optB88-vdW predicts that inverse Heusler Fe2CoSi [F-43m] has a spin moment of Fe of 2.63 μB and a spin moment of Co of 1.04 μB.
Experimentally, PbSe2Ta (P-6m2) has a volume of 23.96 Å³/atom (diffraction). OFR2 predicts that hexagonal PbSe2Ta [P-6m2] has a volume of 23.8 Å³ per atom.
Experiment gives CoCl2 (R-3m) an optical gap of 3.35 eV (single crystal, charge-transfer absorption edge). CAM-B3LYP predicts that CdCl2-type cobalt chloride (on the r2SCAN+U+rVV10 structure) has a calculated least direct gap of 7.28 eV.
Measurements on AgCs2S4V (Fddd) find a = 5.846, b = 13.943, c = 24.241 Å (on the paper's own axes). r2SCAN-L gives orthorhombic AgCs2S4V [Fddd] a lattice constant a of 5.874 Å, a lattice constant b of 14.057 Å and a lattice constant c of 24.293 Å.
Experiment gives CaAl4O7 (C2/c) a volume of 12.43 Å³/atom (diffraction). HSE06 predicts that grossite calcium dialuminate has a volume of 12.4 Å³ per atom.
When FeCl2 (R-3m) is measured, the refractive index is 1.567 (lawrencite, at 589 nm, hexagonal crystal). PBEsol+U gives lawrencite (FeCl2) [R-3m] (remark: of the electrons alone, at long wavelengths, on the crystal relaxed again in that, with a U of 3.5 eV on Fe; relaxed again into space group R-3m) a refractive index of 1.85 and a birefringence of 0.300.
r2SCANh predicts that CdI2-type iron(II) iodide (remark: in its own antiferromagnetic order) has a magnetic moment of 0.00 μB per atom.
Experimentally, Ca2Fe2O5 (Pnma) has a formation enthalpy of -2130.1 kJ/mol (298 K). optB88-vdW predicts that Ca2Fe2O5 [Pnma] has a formation energy of -2.36 eV per atom.